DFT results

crystal; symmetry; case; theory; average volume per atom [Å³ per atom]; experiment
face-centered cubic Ir; -; spin-paired calculation; DFT-r2SCAN; 14.2; Ir (Fm-3m): volume = 14.15 Å³/atom (diffraction)
ScInS3; I41md, #109; -; DFT-r2SCAN; 23.4; -
ordered GeSe0.5S0.5; P21/m, #11; -; r2SCAN+D4; 22.6; -
In2ZrSe3; P21/m, #11; -; r2SCAN+rVV10; 27.2; -
Mn2In2O7; Fd-3m, #227; -; r2SCAN+U; 10.5; -
chalcopyrite ZnSiP2; -; -; r2SCAN+rVV10; 18.8; -
LiTb2Pd5; I4/mmm, #139; -; DFT-r2SCAN; 17.1; -
Ti6O; P-31m, #162; spin-paired calculation; DFT-r2SCAN; 15.2; Ti6O (P-31m): volume = 15.43 Å³/atom (diffraction)
HfTe5; Cmcm; -; DFT-r2SCAN; 35.5; volume = 32.95 Å³/atom (diffraction)
Li2ZrI6; P-31c, #163; spin-paired calculation; r2SCAN+rVV10; 33.7; -
SrZnO2; Pnma, #62; -; DFT-r2SCAN; 13.8; volume = 13.90 Å³/atom (diffraction)
K2Si4O9; P-1, #2; -; DFT-r2SCAN; 15.8; K2Si4O9 (P63/m): volume = 12.00 Å³/atom (diffraction)
defect chalcopyrite HgGa2Se4; -; -; DFT-r2SCAN; 26.1; -
Zn18W17MoN36; P-6m2; -; DFT-r2SCAN; 9.8; -
V3Te4; C2/m, #12; -; DFT-r2SCAN; 24.5; volume = 22.29 Å³/atom (diffraction)
K3Au5Pb; Imma, #74; -; DFT-r2SCAN; 26.5; -
Cu16In7Al8BSe16S16; P1, #1; -; r2SCANh; 20.8; -
NdZnSbO; P4/nmm; -; DFT-HSE06; 20.9; -
CuMgInTe3; P-4, #81; -; DFT-r2SCAN; 31.5; -
TlAsSe2; P21/c, #14; -; DFT-r2SCAN; 29.0; volume = 27.29 Å³/atom (293 K, diffraction)
SrZn2P2; P-3m1, #164; -; DFT-r2SCAN; 20.5; -
MgIn2SnAs4; I-42m, #121; -; r2SCAN+rVV10; 27.7; -
Sr3In3Al2; Cmcm, #63; -; DFT-r2SCAN; 29.5; -
TiTa2Se4; C2/m, #12; -; DFT-r2SCAN; 19.9; -